{"compound": "Fe6Co", "space_group": "No. 166", "method": "r²SCAN", "ΔH_f [eV per atom]": -0.07}
{"compound": "GdBiCr2O6", "space_group": "Pmc21", "method": "r²SCAN", "ΔH_f [eV per atom]": -2.50}
{"compound": "IrPd4ZnGe", "space_group": "P4/mmm", "method": "r²SCAN", "ΔH_f [eV per atom]": -0.19}
{"compound": "RbBa2TiO4F", "space_group": "No. 140", "method": "r²SCAN", "ΔH_f [eV per atom]": -3.19}
{"compound": "NbSiN3", "space_group": "C2/m", "method": "r²SCAN", "ΔH_f [eV per atom]": -1.01}
{"compound": "hexagonal NiSe", "space_group": "No. 194", "method": "r²SCAN", "ΔH_f [eV per atom]": -0.35, "observed": "NiSe (phase not stated): formation enthalpy -74.9 kJ/mol (298 K)"}
{"compound": "Cs5Co9CuAs10", "space_group": "No. 82", "method": "r²SCAN", "ΔH_f [eV per atom]": -0.35}
{"compound": "Ti3Se4", "space_group": "P63/m", "method": "GGA-PBEsol", "ΔH_f [eV per atom]": -1.27}
{"compound": "NbS2", "space_group": "C2/m", "method": "r2SCAN+rVV10", "ΔH_f [eV per atom]": -1.19, "observed": "NbS2 (phase not stated): formation enthalpy -356 kJ/mol (298.15 K)"}
{"compound": "Cu2Re3O9", "space_group": "P6/mmm", "method": "r²SCAN", "ΔH_f [eV per atom]": -1.18}
{"compound": "Ra6Pt2TlBi", "space_group": "No. 38", "method": "r2SCAN+rVV10", "ΔH_f [eV per atom]": -0.66}
{"compound": "TiCuAl2", "space_group": "No. 123", "method": "r²SCAN", "ΔH_f [eV per atom]": -0.41}
{"compound": "LiPa2Os4Sn", "space_group": "No. 123", "method": "r²SCAN", "ΔH_f [eV per atom]": 0.00}
{"compound": "GdBiFe2O6", "space_group": "No. 31", "method": "r²SCAN", "ΔH_f [eV per atom]": -2.10}
{"compound": "CsB2AsO6", "space_group": "Pna21", "method": "r²SCAN", "ΔH_f [eV per atom]": -2.09}
{"compound": "Al20Si4P15", "space_group": "No. 51", "method": "r²SCAN", "ΔH_f [eV per atom]": -0.50}
{"compound": "CaHfN2", "space_group": "No. 166", "method": "r2SCAN+rVV10", "ΔH_f [eV per atom]": -1.89}
{"compound": "LuYGaSbO7", "space_group": "No. 74", "method": "r²SCAN", "ΔH_f [eV per atom]": -2.80}
{"compound": "BeTa2SiO8", "space_group": "I-4m2", "method": "HSE", "ΔH_f [eV per atom]": -2.85}
{"compound": "LiZrNiIn", "space_group": "No. 216", "method": "HSE", "ΔH_f [eV per atom]": -0.47}
{"compound": "RbCdCl3", "space_group": "No. 62", "method": "r2SCAN+rVV10", "ΔH_f [eV per atom]": -1.83, "observed": "formation enthalpy -856.3 kJ/mol (by solution calorimetry)"}
{"compound": "Cu5Te4", "space_group": "No. 25", "method": "r²SCAN", "ΔH_f [eV per atom]": -0.08}
{"compound": "Hf2ZrN4", "space_group": "No. 63", "method": "r²SCAN", "ΔH_f [eV per atom]": -1.86}
{"compound": "Si2BP", "space_group": "I-42d", "method": "r²SCAN", "ΔH_f [eV per atom]": -0.20}